Calculated properties

PBEsol+DMFT run on Cr4Cu2CN (#25), under uniaxial strain of +0.75% in the [001] direction (remark: doubtful: differences from other cells or methods may come from unequal k-meshes, smearings or other settings) finished: max. long-lived d moment (PM state) = 1.051 μB, maximum equal-time d-shell moment = 2.332 μB, quasiparticle mass renormalization = 1.703
MACE-MPA-0 (machine-learned potential) run on Mn5In2Al (#139) (remark: doubtful: it relaxed to a cell whose proportions differ from the given one's by over 8%) finished: elastic constant C44 = 89.32 GPa, polycrystalline Poisson's ratio ν (Hill average) = 0.288, longitudinal sound speed in the polycrystalline material = 4.829 km s⁻¹, speed of sound (shear waves, polycrystal) = 2.634 km s⁻¹, ΘD (elastic) = 354.6 K
r2SCAN+rVV10 run on Mn3Ni2IrSi6 (C2/m) finished: average volume per atom = 11 Å³ per atom
PBEsol run on CaLaNi2Pb2 (#164) (remark: without LO-TO splitting) finished: top zone-centre optical mode = 199 1/cm
HSE06 run on hexagonal Gd2O3 (#164), +1.6% (11-20) biaxial strain, out-of-plane dimension fixed (remark: doubtful: the k-points may have missed a band edge, or a crossing of bands) finished: calculated VBM–CBM gap = 5.5 eV; vs experiment: unstrained Gd2O3 (Ia-3): band gap 5.4 eV (at an unstated temperature)
LAK run on Cs5KP2 (#187) (remark: doubtful: it includes the strain energy of another functional's geometry) finished: heat of formation = -0.3 eV atom⁻¹
LDA run on AuIn2 (Fm-3m), +0.75% uniaxial strain along [111] finished: density of states within about 0.2 eV of the Fermi energy = 0.344 states/eV per atom, average electron speed at the Fermi level = 11.63 10⁵ m/s
PBEsol run on KPF6 (R-3) finished: calculated direct gap Eg,dir = 7.266 eV
r2SCAN run on SiGe3 (#156), +1.5% equibiaxial strain in (0001) finished: average volume per atom = 23 Å³ per atom
mBEEF run on Zr3PtNiCuAl3 (#174) finished: average volume per atom = 16 Å³ per atom
AM05 run on Li2BaCd2Ge2 (#166) finished: density of states within about 0.2 eV of the Fermi energy = 0.255 states/eV per atom
vdW-DF run on PbH3Cl (Cmc21) finished: average volume per atom = 20 Å³ per atom
PET-OMAD-S (machine-learned potential) run on Ta4V6GeSi (#164), +2% equibiaxial strain in (0001) finished: energy relative to the unstrained structure = 9.721 meV per atom, mean biaxial stress (tension positive) = 5.227 GPa
WC run on MnNi5Al (#123) (remark: not the ground state) finished: net magnetization = 0.0 μB per atom
r2SCAN+rVV10 run on MoO3 (Cmcm), +2% uniaxial strain along [100] finished: cell parameter a = 3.824 Å, cell length b = 13.94 Å, unit cell dimension c = 3.720 Å, crystal density = 4.822 g/cm3, mean nearest-neighbour distance = 1.800 Å, shortest bond length from O to its first coordination sphere = 1.668 Å; vs experiment: unstrained MoO3 (rhombic, Pnma): density 4.7 g/cm³
r2SCAN run on Mg2CuHg3O6 (#12) (remark: doubtful: this method may have relaxed the cell to another structure than the given one) finished: calculated VBM–CBM gap = 0.4 eV